Simulation summary

Q: What does rev-vdW-DF2 give for HfSe2S (space group P-1)?
A: The volume per atom is 22.2 Å^3/atom.

Q: What does r²SCAN give for CaPtP (space group Pmc21, #26)?
A: The volume per atom is 19.7 Å^3/atom.

Task: estimate the r²SCAN+rVV10 result for Sr2ZnGe2OS6 (space group P-421m, #113).
Answer: volume per atom 22.7 Å^3/atom
Experimentally, Sr2ZnGe2OS6 (P-421m) has a volume of 22.92 Å³/atom (293 K, diffraction).

Task: estimate the r²SCAN+rVV10 result for BaSrZn (space group P4/nmm, #129).
Answer: volume per atom 39.4 Å^3/atom

Task: estimate the HSE06 result for Mg2ZnAs2 (space group P3m1, #156).
Answer: volume per atom 20.1 Å^3/atom

Q: What does HSE06 give for Cu2SnBr6 (space group R-3, #148)?
A: The volume per atom is 31.5 Å^3/atom.

Q: What does r²SCAN give for Mn3Pt7 (space group C2/m)?
A: The volume per atom is 14.9 Å^3/atom.

Q: What does HSE06 give for Th3N4 (space group R-3m, #166)?
A: The volume per atom is 16.8 Å^3/atom.
Experiment gives it a volume of 16.94 Å³/atom (diffraction).

Q: What does r²SCAN+rVV10 give for trigonal Mg3Bi2?
A: The volume per atom is 27.5 Å^3/atom.

Q: What does r²SCAN give for NbW3Mo2 (space group Imma, #74)?
A: The volume per atom is 16.1 Å^3/atom.

Q: What does HSEsol give for Ge2TeSe (space group Pm, #6)?
A: The volume per atom is 25.4 Å^3/atom.

Task: estimate the r²SCAN result for Ti3Co4Cu (space group P4/mmm, #123).
Answer: volume per atom 12.7 Å^3/atom